Mo2Ta2S5Te3 in P3m1 by rSCAN (remark: doubtful: it includes the strain energy of another functional's geometry) => ΔEf -0.78 eV per atom
antiperovskite Ca₃SnO by RPA@r2SCAN (remark: doubtful: it includes the strain energy of another functional's geometry) => ΔEf -1.75 eV per atom
hexagonal ZrPtSi in P6₃mc, no. 186 by DFT-HSE06 (remark: doubtful: it includes the strain energy of another functional's geometry) => ΔEf -1.23 eV per atom
Be2ZnCd2SSe4 in Cc, P1 order with 58% unlike pairs by DFT-r2SCAN => ΔEf -0.81 eV per atom
orthorhombic Pt₃Ag₅ in Cmmm, no. 65 by DFT-HSE06 (remark: doubtful: it includes the strain energy of another functional's geometry) => ΔEf 0.00 eV per atom
rhombohedral HfZrV₂N₄ in R3m, no. 160 by DFT (LDA) (remark: doubtful: it includes the strain energy of another functional's geometry) => ΔEf -1.93 eV per atom
rhombohedral In₄Al₃Sb₇ in R3m, no. 160, R3m-type order, 14% pairs of dissimilar atoms by DFT-PBEsol => ΔEf -0.07 eV per atom
Ruddlesden-Popper Sr2TiO4 in I4/mmm by TM => ΔEf -3.20 eV per atom [experimental value: formation enthalpy = -2287.4 kJ/mol (298 K)]
monoclinic VSCl in C2/m, no. 12 by DFT (LDA) (remark: doubtful: it includes the strain energy of another functional's geometry) => ΔEf -1.30 eV per atom
tetragonal Mg₅Lu in P4/mmm, no. 123 by DFT-PBEsol => ΔEf -0.01 eV per atom
IrPt2Cu3 in Pmmm by OFR2 => ΔEf -0.02 eV per atom
rhombohedral Sc₄Pd₃In in R-3m, no. 166 by r2SCAN+rVV10 => ΔEf -0.82 eV per atom
tetragonal potassium hexaiodotellurate(IV) in I4/m, no. 87 by DFT-PBEsol => ΔEf -0.95 eV per atom
tetragonal Na₂AlBO₄ in I-4, no. 82 by DFT-r2SCAN => ΔEf -2.62 eV per atom
monoclinic lithium aluminium oxide in Cm, no. 8 by MS1 (remark: doubtful: it includes the strain energy of another functional's geometry) => ΔEf -2.76 eV per atom [experimental value: LiAlO2 (P41212): formation enthalpy = -1190 kJ/mol (298 K, Kubaschewski's thermochemical tables)]
monoclinic CaBiSe₂Br in C2/m, no. 12 by DFT-r2SCAN => ΔEf -1.38 eV per atom
tetragonal TaCo₂Al₅ in I4/mmm, no. 139 by MS-PBEl => ΔEf -0.46 eV per atom
VFeCoGa in P4222 by DFT-r2SCAN (remark: doubtful: the cells may be in different spin or electronic states, so their differences needn't come from the stated change) => ΔEf -0.21 eV per atom
ZnGeSe in P3m1 by DFT (LDA) => ΔEf -0.01 eV per atom
tetragonal strontium indium oxide in I4/mmm, no. 139 by SCAN (remark: doubtful: it includes the strain energy of another functional's geometry) => ΔEf -2.08 eV per atom
orthorhombic HfNb₆C₂N₅ in Imm2, no. 44 by SevenNet-0 (machine-learned potential) => ΔEf -0.95 eV per atom
Mg6S5Se in C222 by DFT-r2SCAN => ΔEf -1.63 eV per atom
tetragonal Ca₂Au₁₀AlGa in P-4m2, no. 115 by DFT-PBEsol => ΔEf -0.46 eV per atom
rhombohedral Zr₂Si₃C₂Ge₃ in R3m, no. 160 by PET-MAD-S 1.6 (machine-learned potential) => ΔEf 0.17 eV per atom